SevenNet-l3i5 (machine-learned potential) run on TaGaSrSe5 [C2/c] finished: ΔHf = -0.93 eV atom⁻¹
DFT (LDA) run on ordered PbS0.2Se0.4Te0.4 [R3m] (remark: without LO-TO splitting) finished: highest optical phonon frequency at Γ = 198 cm⁻¹
BLYP run on ordered Hf0.5Zr0.5WGe [I4mm], on the lattice of HfZrV2Ge2 finished: calculated energy gap = 0.00 eV
DFT-PBEsol run on Mg2PbO4 [Fd-3m] finished: ΔHf = -1.97 eV atom⁻¹
M08-HX run on 2H-MoTe2 [P63/mmc], -0.5% uniaxial strain along [11-20] finished: calculated minimum direct band gap = 3.387 eV; vs experiment: unstrained MoTe2 (P63/mmc): smallest direct gap = 1.06 eV (spectroscopic ellipsometry)
DFT-HSE06 run on CaBi2SnO6 [R3] finished: average volume per atom = 15.0 Å³/atom
DFT-r2SCAN run on MgCu2SiS2Te2 [C2] finished: highest zone-center phonon frequency of the computed cell = 462.3 cm⁻¹
WC run on MgNaBN2 [I-4m2] finished: average volume per atom = 15.1 Å³/atom
HISS+SOC run on ordered Sc0.8In0.2N [I4/m] finished: electron effective mass = 0.45 m0
DFT-r2SCAN run on CuScOSe [P4/nmm] finished: average volume per atom = 14.8 Å³/atom
MGGAC run on ordered Cd0.4Zn0.6Se0.6Te0.4 [R3m] finished: electron effective mass = 0.16 m0
DFT-PBEsol run on ZnNiIrBa [R3m] (remark: without LO-TO splitting) finished: highest optical phonon frequency at Γ = 243 cm⁻¹
DFT-HSE06 run on SnAuSb [P3m1], at 6 GPa finished: density of states within about 0.2 eV of the Fermi energy = 0.354 states/eV per atom, Fermi velocity averaged over the Fermi surface = 13.50 10⁵ m/s
BEEF-vdW run on InGa4PSb4 [I-4], on the lattice of InAl4PSb4 finished: calculated energy gap = 0.00 eV
SevenNet-0 (machine-learned potential) run on TlRuSr2O6 [Fm-3m] (remark: not the ground state) finished: ΔHf = -1.62 eV atom⁻¹
DFT-HSE06 run on W5Ta2 [I4/mmm] finished: ΔHf = -0.07 eV atom⁻¹
DFT-HSE06 run on Cd2Au2La [Fmmm] finished: calculated energy gap = 0.00 eV
AM05 run on Pd3ScMg2 [P4/mmm], +3% uniaxial strain along [110] finished: density of states within about 0.2 eV of the Fermi energy = 0.394 states/eV per atom, uniaxial stress (+ tensile, − compressive) = 2.949 GPa
DFT-HSE06 run on TiCaO3 [Imma] finished: calculated energy gap = 3.76 eV; vs experiment: TiCaO3 (Pnma): band gap = 3.6 eV (approximate)
DFT-PBEsol run on Ir3Ti2Li [P4/mmm] (remark: without LO-TO splitting) finished: highest optical phonon frequency at Γ = 545 cm⁻¹
DFT-HSE06 run on AgCuCa10 [I4/mmm], +2.4% biaxial strain in the (110) plane finished: calculated energy gap = 0.00 eV
optB88-vdW run on SrO2 [Immm], at 10 GPa finished: average volume per atom = 14.0 Å³/atom; vs experiment: SrO2 (I4/mmm) at ambient pressure: volume = 13.76 Å³/atom (diffraction)
rev-vdW-DF2 run on Ag2CuTaTe4 [P-42m] finished: lowest zone-center optical phonon frequency (negative if imaginary) = -38.00 cm⁻¹
r²SCAN+D4 run on LuTeH [P-6m2] finished: directional harmonic mean hole mass ⟨1/mh*⟩⁻¹ = 0.189 m0
DFT-HSE06 run on NaScPoTe [R-3m] finished: calculated energy gap = 1.13 eV
DFT (LDA) run on Al3Ir2Mn [P4/mmm] finished: net magnetization = 0.25 μ_B/atom
DFT-r2SCAN run on CdRbKFCl3 [Imm2] finished: mass density = 3.211 g cm⁻³, mean distance to the closest neighbouring atom = 2.671 Å, a = 4.411 Å, b-axis length = 5.182 Å, cell length c = 16.40 Å, mean interatomic distance between rubidium and its 9 nearest neighbouring atoms = 3.371 Å
DFT-PBEsol run on IrFeSrSe6 [P312] finished: bulk elastic modulus = 53 GPa
DFT-PBEsol run on ordered Mg0.4Cd0.6Se [I-4m2], -0.5% biaxial strain in the (001) plane finished: lowest zone-center optical phonon frequency (negative if imaginary) = 34.25 cm⁻¹
DFT-HSE06 run on B7NP6 [I-4m2] finished: calculated energy gap = 1.28 eV
DFT-r2SCAN run on Zn5Se3STe [Cm] finished: bulk elastic modulus = 64 GPa
HISS run on LaHS2 [P21/m], -3% uniaxial strain along [100] (remark: without LO-TO splitting) finished: highest optical phonon frequency at Γ = 2784 cm⁻¹